Simulation summary

## Fe2PdNi5 (Pbam)
r²SCAN results
total magnetic moment per atom: 1.26 μB per atom

## molybdenum sesquioxide (R-3c, No. 167), +1% [11-20] uniaxial strain
PBEsol+DMFT results
long-time d-shell moment in the paramagnet (maximum over sites): 0.000 μB
largest instantaneous d-shell magnetic moment: 1.630 μB
ratio of the quasiparticle effective mass to the band mass: 1.145

## RuPtCoAl3 (P4mm, No. 99), ε_biax = +3% in the (001) plane
r²SCAN results
total magnetic moment per atom: 0.08 μB per atom

## VSn2S4Se2 (Cm), no spin
DFT-LDA results
DOS within ~0.4 eV of EF: 0.493 states/eV per atom

## Si2CN4 (Aea2, No. 41), -1% [010] uniaxial strain
HSE results
average electron effective mass: 0.96 m_0

## wolframite-type magnesium molybdate
HSE results
calculated energy band gap: 3.92 eV
experiment: MgMoO4 (C2/m): optical gap 4.97 eV (the energy at which the edge's Urbach tails converge, from 100 to 500 K, by optical absorption, on a single crystal)

## Ru2AgCu3 (Amm2, No. 38), +1.5% [001] uniaxial strain
r2SCAN+SOC results
V/N: 13.5 Å3/atom

## Nb2ZrSe6 (C2/m)
HSE06+D3(BJ) results
calculated energy band gap: 0.00 eV

## Sc2AsBi (P4/mmm)
r²SCAN results
V/N: 24.0 Å3/atom

## In8P7Sb (P-4m2, No. 115)
GGA-PBEsol results
elastic constant C33: 88.83 GPa
elastic constant C44: 40.03 GPa
Poisson's ratio (Voigt–Reuss–Hill average): 0.292
Vickers hardness (empirical model): 4.573 GPa
longitudinal sound velocity vl (polycrystalline): 4.571 km/s
polycrystalline shear wave velocity: 2.476 km/s

## Tl2O, sheet
WC results
CBM depth below vacuum: 4.18 eV

## Hf5Mo4 (P-3m1, No. 164)
WC results
V/N: 18.4 Å3/atom

## Mn3Ga2VO8 (C2/m, No. 12)
PBE+U results
max. atomic spin moment ms: 4.580 μB

## MoCo4Ga3 (P4/mmm, No. 123)
PET-OMat-S (machine-learned potential) results
polycrystalline shear modulus in the Voigt-Reuss-Hill approximation: 84.40 GPa
E_VRH: 220.6 GPa
elastic constant C11: 291.2 GPa
elastic constant C12: 119.1 GPa
elastic constant C13: 164.8 GPa
elastic constant C33: 232.0 GPa

## AuCuBr6 (R-3, No. 148)
r2SCAN+D3(BJ) results
remark: doubtful: the gap is so narrow that the bands may be crossed or inverted
calculated smallest direct gap: 0.071 eV

## ZnSiSbP (I2_12_12_1, No. 24), at the lattice parameters of ZnSiSbAs
GGA-PBEsol results
polycrystalline shear modulus in the Voigt-Reuss-Hill approximation: 37.04 GPa
E_VRH: 89.51 GPa
Poisson's ratio (Voigt–Reuss–Hill average): 0.208
longitudinal sound velocity vl (polycrystalline): 4.878 km/s
polycrystalline shear wave velocity: 2.961 km/s

## BaSrSbBr (R3m, No. 160)
GGA-PBEsol results
lowest ω_opt(Γ) (< 0 if imaginary): 60.39 cm⁻¹

## CdHg3STe3 (Amm2), +1% biaxial strain in the (001) plane
r²SCAN results
V/N: 33.1 Å3/atom

## Cu8SnGe (P422), +1% uniaxial strain along [110]
PET-OMat-S (machine-learned potential) results
V/N: 14.5 Å3/atom

## PbClI (Pnma, No. 62)
optB88-vdW results
average electron effective mass: 0.39 m_0

## Hf5ZrSn2Ge (Amm2, No. 38), -2.4% [010] uniaxial strain
r²SCAN results
V/N: 21.0 Å3/atom

## PdIn (Pm-3m, No. 221), ε_biax = -3% in the (111) plane
GGA-PBEsol results
V/N: 16.7 Å3/atom

## tetragonal STO, ε_biax = -2% in the (001) plane
DFT-LDA results
E_strained − E_unstrained: 10.68 meV/atom
mean in-plane normal stress in the tension-positive convention: -7.525 GPa

## Ba2AgAuIn (Imm2, No. 44), -1.2% [010] uniaxial strain
r²SCAN results
V/N: 31.0 Å3/atom